When Ga2PAs in P3m1 is calculated with GGA-PBEsol, the incompressibility is 77 GPa.
We ran PBE+D3(BJ) on ZrSSe in P3m1, No. 156 and found that its incompressibility is 38 GPa.
When NbMoGa10 in R-3, No. 148 is calculated with SevenNet-0 (machine-learned potential), the incompressibility is 86 GPa.
We ran MACE-MPA-0 (machine-learned potential) on LaBi2 in Cmmm, No. 65 and found that its incompressibility is 48 GPa.
We ran LDA on Ca6BiSiN2 in Fm-3m, No. 225 and found that its incompressibility is 67 GPa.
We ran MACE-MPA-0 (machine-learned potential) on AgCuGa2O4 in P-6m2, No. 187 and found that its incompressibility is 134 GPa.
In experiments on ScN (Fm-3m), the bulk modulus is 221 GPa (powder, synchrotron XRD in a diamond anvil cell to 53.9 GPa). When rock salt scandium mononitride in Fm-3m, No. 225 is calculated with r2SCAN+rVV10, the incompressibility is 218 GPa.
When Sb2SSeTe in R3m, No. 160 is calculated with PET-MAD-S 1.6+D3(BJ) (machine-learned potential), the incompressibility is 37 GPa.